DFT results

Calculations on Ti3MoCo2Si3 (space group Amm2, #38) with BEEF-vdW yield a calculated band gap of 0.00 eV.
With HSE, we obtain for a Ba2CN2I2(010) slab (space group C2/m, #12) (d_slab = 4.7 Å) a mean distance to the nearest neighbour of 2.243 Å, a distance between the film's outermost nuclei of 3.495 Å and a shortest distance between two atoms of 1.226 Å.
Calculations on a LaNi2Al5(010) slab (space group Immm, #71) (d_slab = 10.5 Å) with SG4 yield a work function of 3.89 eV.
With HSE, we obtain for a neutral O vacancy (5-fold site) in LiBa4Ta3O12 (space group Im-3m) (40-atom cell) (remark: doubtful) a net spin moment of the cell of 2 μB.
With HSE06+D3, we obtain for a freestanding sheet of SbSeCl (space group P63mc, #186) (2 layers thick) (remark: doubtful) an ionization potential of 7.09 eV.
Calculations on Ba3Sr2Al5Sn (space group P-6m2, #187) with HSE03 (remark: doubtful) yield a density of states within about 0.4 eV of the Fermi level of 0.347 states/eV per atom.
With GGA-PBEsol, we obtain for a SrAgBiSe3(010) slab (space group P21/m, #11) (d_slab = 10.4 Å) an ionization potential of 5.45 eV.
With r²SCAN, we obtain for Sr2AuAsO6 (space group C2/m, #12) a volume of 13.2 Å³ per atom.
With GGA-PBEsol, we obtain for NiCo2Pd (space group P3m1) a net moment of 1.09 μB per atom.
Calculations on a neutral scandium vacancy (V_Sc) (site 2 of 2) in Sc8GeAs5 (space group I-4, #82) (28-atom supercell, referenced to the pure elements) with GGA-PBEsol yield a defect formation energy of 1.82 eV.
Calculations on a MgNbOsGa(110) slab (space group F-43m, #216) (d_slab = 15.5 Å) with MS1 yield a work function of 4.18 eV.
Calculations on manganese replacing titanium (Mn_Ti) in Ti2In (space group I4/mmm, #139) (site fraction 1/18) with HSE yield a substitution energy of 1.89 eV.
With r2SCAN+SOC, we obtain for a Rb2TcCl2I4(110) slab (space group C2/m, #12) (d_slab = 6.1 Å) a calculated band gap of 0.00 eV.
With r²SCAN, we obtain for the (100) surface of LaPtInGa2 (space group P4/nmm) (4.4 Å film) a density of states within about 0.2 eV of the Fermi level of 0.406 states/eV per atom.
Calculations on a freestanding sheet of CdMn2Br6 with HSE yield an ionization potential of 7.47 eV.
With vdW-DF-C09, we obtain for the (11-20) surface of HfNi2As2 (space group P-3m1) (7.9 Å film) a work function of 4.46 eV.
With GGA-PBEsol, we obtain for Na5HCl4 (space group R-3m) a volume of 20.7 Å³ per atom.
With rev-vdW-DF2, we obtain for molybdenum replacing tungsten (Mo_W) (site 3 of 3) in W5Al2C3 (space group R-3m, #166) (site fraction 1/20) (remark: doubtful: the cells may differ in a second way, such as a distortion that only some of them made, so their differences needn't come from the stated change) a density of states within about 0.4 eV of the Fermi level of 0.601 states/eV per atom.
With r²SCAN, we obtain for tantalum replacing tellurium (Ta_Te) in Na2SiTeO6 (space group R3, #146) (site fraction 1/4) a net spin moment of the cell of 1 μB and a largest spin moment on one atom of 0.130 μB.
With HSE, we obtain for I substituting for Te (site 1 of 2) in Pt3SSe3Te2 (space group P1) (1 in 8) a density of states within about 0.4 eV of the Fermi level of 0.247 states/eV per atom.
With PET-OMAD-S (machine-learned potential), we obtain for antimony replacing selenium (Sb_Se) in Zn3Se2Te (space group Imm2, #44) (site fraction 1/10) a substitution energy of 2.01 eV.
Calculations on a La2RhSe(11-20) slab (space group R-3m, #166) (d_slab = 4.1 Å) with AM05 yield a work function of 2.48 eV.
With GGA-PBEsol, we obtain for an AuCoO2(11-20) slab (space group R-3m, #166) (d_slab = 12.9 Å) a net moment of 0.12 μB per atom.
Calculations on a neutral tellurium vacancy (Vac_Te) in V3Te2 (space group I4/mmm, #139) (in the tellurium-rich limit, using a cell of 25 atoms) with rVV10 yield a defect formation energy of 0.98 eV.
In experiments on Ba2IrO4 (I4/mmm), the band gap is 0.11 eV (film, 295 K, optical absorption edge) and the ordered moment is 0.34 μB (for Ir, muon spin rotation). With HSE, we obtain for Ba2IrO4 (space group P4/mmm, #123) (remark: not the ground state) a calculated widest gap near the Fermi level of 1.701 eV, a calculated gap between filled and empty levels of 1.701 eV and a largest spin moment on one atom of 1.436 μB.
Calculations on ordered CdGeAs1.75P0.25 (space group R3m, #160) with PET-OMAD-S (machine-learned potential) yield a volume of 25.3 Å³ per atom.
Calculations on antimony replacing tin (Sb_Sn) (site 2 of 4) in VSn4S3Se7 (space group P3m1, #156) (site fraction 1/12) with rVV10 yield a substitution energy of 0.59 eV.
Calculations on NiSeS (space group P213) with MS-B86bl yield a calculated band gap of 0.00 eV.
Calculations on tellurium replacing chlorine (Te_Cl) in Rb2AgCuBr4Cl2 (space group I4/mmm, #139) (site fraction 1/8) with HSE yield a largest spin moment on one atom of 0.382 μB.
Calculations on Mg2Zr2PdPt3 (space group Imm2, #44) with GGA-PBEsol yield an energy of formation of -0.87 eV per atom.
With GGA-PBEsol, we obtain for gold replacing platinum (Au_Pt) (next to 11 Fe and 1 Mn) in MnFe8Pt3 (space group P2/m, #10) (site fraction 1/6) (remark: not the ground state) a lattice constant a of 5.144 Å, a lattice constant b of 3.816 Å, a lattice constant c of 8.099 Å, a mean distance from the doped site to its 12 nearest neighbours of 2.630 Å and a change in volume per atom of 0.957 %.
In the lab, undoped TiS3 (P21/m) shows a band gap of 0.9 eV (77 K, photocurrent spectroscopy). With DD-r2SCANH, we obtain for zinc replacing titanium (Zn_Ti) in titanium trisulfide (space group P21/m, #11) (site fraction 1/8) a calculated widest gap near the Fermi level of 0.620 eV and a calculated gap between filled and empty levels of 0.282 eV.